DFT results

Q: What does DFT (r2SCAN) give for CeRh6Ge4 (P-6m2)?
A: The maximum magnetic moment on an individual atom is 0.76 μ_B, the magnetization is 0.00 T, the magnitude of the spin polarisation of the Fermi-level density of states is 0.00 % and the ferromagnetic stabilization energy relative to the lowest competing magnetic order is -4 meV per magnetic atom.

Task: estimate the r²SCAN+U result for Sr2FeO4 (I4/mmm) (remark: the magnetic order is undecided).
Answer: maximum magnetic moment on an individual atom 3.48 μ_B, magnetization 0.50 T, magnitude of the spin polarisation of the Fermi-level density of states 100 % and ferromagnetic stabilization energy relative to the lowest competing magnetic order 3 meV per magnetic atom
In experiments on it, the ordered moment is 3.5 μB (for Fe, the largest in a cycloid that falls to 1.9 μB, at 1.8 K, by neutron diffraction, on a powder).

Q: What does DFT (r2SCAN) give for FePd7 (I4/mmm)?
A: The maximum magnetic moment on an individual atom is 3.58 μ_B, the magnetization is 0.57 T, the magnitude of the spin polarisation of the Fermi-level density of states is 59 % and the ferromagnetic stabilization energy relative to the lowest competing magnetic order is 47 meV per magnetic atom.

Q: What does r²SCAN+U give for Y7Mn8SbTe8O48 (P-1) (remark: the magnetic order is undecided)?
A: The maximum magnetic moment on an individual atom is 3.37 μ_B, the magnetization is 0.00 T and the ferromagnetic stabilization energy relative to the lowest competing magnetic order is 0.0 meV per magnetic atom.

Q: What does DFT (r2SCAN) give for Ti3Zn3N (Fd-3m) (remark: the magnetic order is undecided)?
A: The maximum magnetic moment on an individual atom is 0.19 μ_B, the magnetization is 0.00 T, the magnitude of the spin polarisation of the Fermi-level density of states is 0.00 % and the ferromagnetic stabilization energy relative to the lowest competing magnetic order is -1 meV per magnetic atom.

Task: estimate the DFT (r2SCAN) result for Y3Co2Al9 (Immm).
Answer: maximum magnetic moment on an individual atom 1.02 μ_B, magnetization 0.00 T, magnitude of the spin polarisation of the Fermi-level density of states 0.00 % and ferromagnetic stabilization energy relative to the lowest competing magnetic order -30 meV per magnetic atom

Q: What does DFT (r2SCAN) give for TaCd8Zn7Si16P32 (I-4) (remark: the magnetic order is undecided)?
A: The maximum magnetic moment on an individual atom is 0.37 μ_B, the magnetization is 0.01 T and the ferromagnetic stabilization energy relative to the lowest competing magnetic order is 0.0 meV per magnetic atom.

Q: What does DFT (r2SCAN) give for Sc6As2S (C2/m) (remark: the magnetic order is undecided)?
A: The maximum magnetic moment on an individual atom is 0.25 μ_B, the magnetization is 0.00 T, the magnitude of the spin polarisation of the Fermi-level density of states is 0.00 % and the ferromagnetic stabilization energy relative to the lowest competing magnetic order is -3 meV per magnetic atom.

Task: estimate the DFT (r2SCAN) result for Ba24HfMo7O48 (P1) (remark: the magnetic order is undecided).
Answer: maximum magnetic moment on an individual atom 0.70 μ_B, magnetization 0.02 T and ferromagnetic stabilization energy relative to the lowest competing magnetic order 0.0 meV per magnetic atom

Q: What does r²SCAN+U give for Mg3Fe3(AsO4)4 (P21/c)?
A: The maximum magnetic moment on an individual atom is 3.43 μ_B, the magnetization is 0.00 T and the ferromagnetic stabilization energy relative to the lowest competing magnetic order is -6 meV per magnetic atom.

Q: What does DFT (r2SCAN) give for ZrMoO4 (P2/c)?
A: The maximum magnetic moment on an individual atom is 1.07 μ_B, the magnetization is 0.32 T and the ferromagnetic stabilization energy relative to the lowest competing magnetic order is 2 meV per magnetic atom.

Task: estimate the DFT (r2SCAN) result for cubic NaMn7O12.
Answer: maximum magnetic moment on an individual atom 3.33 μ_B, magnetization 1.56 T and magnitude of the spin polarisation of the Fermi-level density of states 100 %

Q: What does r²SCAN+U give for Zn4Cr3Sb(P2O7)4 (P1)?
A: The maximum magnetic moment on an individual atom is 3.13 μ_B, the magnetization is 0.00 T and the ferromagnetic stabilization energy relative to the lowest competing magnetic order is -1 meV per magnetic atom.

Q: What does DFT (r2SCAN) give for Mn2Ga3 (P4/m)?
A: The maximum magnetic moment on an individual atom is 3.42 μ_B, the magnetization is 0.00 T, the magnitude of the spin polarisation of the Fermi-level density of states is 0.00 % and the ferromagnetic stabilization energy relative to the lowest competing magnetic order is -84 meV per magnetic atom.

Task: estimate the DFT (r2SCAN) result for Fe2Zn3 (I4/mmm).
Answer: maximum magnetic moment on an individual atom 2.77 μ_B, magnetization 0.93 T, magnitude of the spin polarisation of the Fermi-level density of states 27 % and ferromagnetic stabilization energy relative to the lowest competing magnetic order 8 meV per magnetic atom

Q: What does DFT (r2SCAN) give for Yb3Al5O12 (Ia-3d) (remark: the magnetic order is undecided)?
A: The maximum magnetic moment on an individual atom is 0.92 μ_B, the magnetization is 0.00 T and the ferromagnetic stabilization energy relative to the lowest competing magnetic order is 0.0 meV per magnetic atom.

Task: estimate the r²SCAN+U result for FeCr4Sn3(PO4)8 (Cm) (remark: the magnetic order is undecided).
Answer: maximum magnetic moment on an individual atom 3.40 μ_B, magnetization 0.21 T, magnitude of the spin polarisation of the Fermi-level density of states 100 % and ferromagnetic stabilization energy relative to the lowest competing magnetic order -4 meV per magnetic atom

Task: estimate the r²SCAN+U result for Ba2FeUO6 (Fm-3m).
Answer: maximum magnetic moment on an individual atom 4.01 μ_B, magnetization 0.48 T and ferromagnetic stabilization energy relative to the lowest competing magnetic order 20 meV per magnetic atom

Q: What does DFT (r2SCAN) give for Fe14CoGa (Cmmm)?
A: The maximum magnetic moment on an individual atom is 2.83 μ_B, the magnetization is 2.38 T, the magnitude of the spin polarisation of the Fermi-level density of states is 35 % and the ferromagnetic stabilization energy relative to the lowest competing magnetic order is 99 meV per magnetic atom.

Q: What does r²SCAN+U+rVV10 give for Mn3PtO8 (R-3m) (remark: the magnetic order is undecided)?
A: The maximum magnetic moment on an individual atom is 2.75 μ_B, the magnetization is 0.81 T and the ferromagnetic stabilization energy relative to the lowest competing magnetic order is 0.0 meV per magnetic atom.

Q: What does DFT (r2SCAN) give for Co13Pt2 (P-1)?
A: The maximum magnetic moment on an individual atom is 2.10 μ_B, the magnetization is 1.75 T, the magnitude of the spin polarisation of the Fermi-level density of states is 67 % and the ferromagnetic stabilization energy relative to the lowest competing magnetic order is 63 meV per magnetic atom.

Task: estimate the DFT (r2SCAN) result for Nb2O3 (P6322).
Answer: maximum magnetic moment on an individual atom 1.00 μ_B, magnetization 0.00 T and ferromagnetic stabilization energy relative to the lowest competing magnetic order -1.3 meV per magnetic atom

Task: estimate the r²SCAN+U result for double perovskite Lu2NiMnO6.
Answer: maximum magnetic moment on an individual atom 2.70 μ_B, magnetization 0.55 T and ferromagnetic stabilization energy relative to the lowest competing magnetic order 9 meV per magnetic atom
In the lab, Lu2NiMnO6 (P21/c) shows a saturation moment per atom of 0.52 μB (2.5 K, magnetometry).

Q: What does DFT (r2SCAN) give for GdIr (Cmcm) (remark: the magnetic order is undecided)?
A: The maximum magnetic moment on an individual atom is 7.06 μ_B, the magnetization is 0.00 T, the magnitude of the spin polarisation of the Fermi-level density of states is 0.00 % and the ferromagnetic stabilization energy relative to the lowest competing magnetic order is -3 meV per magnetic atom.